DFT results

Formula & Space group & Theory & Compression modulus [GPa] & experimental value \\
\hline
tetragonal tungsten disilicide & - & vdW-DF-cx & 228 & bulk modulus = 222 GPa \\
orthorhombic perovskite neodymium scandate & - & revTPSS & 168 & - \\
MnO4V2 & Fd-3m, No. 227 & DFT (LDA) & 212 & - \\
spinel zinc ferrite & Fd-3m, No. 227 & r2SCAN0 & 201 & bulk modulus = 174 GPa (powder, synchrotron X-ray diffraction in He or Ne) \\
potassium fluoride & Fm-3m, No. 225 & AM05 & 29 & bulk modulus = 30.5 GPa (rocksalt, 293 K) \\
bismuthinite (Bi2S3) & Pnma & rev-vdW-DF2, Reuss's bound, as under hydrostatic pressure & 35 & bulk modulus = 36.6 GPa \\
titanite-type CaO5Si2 & - & r2SCAN+D4 & 184 & bulk modulus = 178.2 GPa (single crystal, single-crystal X-ray diffraction to 5.9 GPa) \\
GaNTi2 MAX phase & - & optB88-vdW & 160 & bulk modulus = 189 GPa (powder, synchrotron XRD in a diamond anvil cell to 50 GPa) \\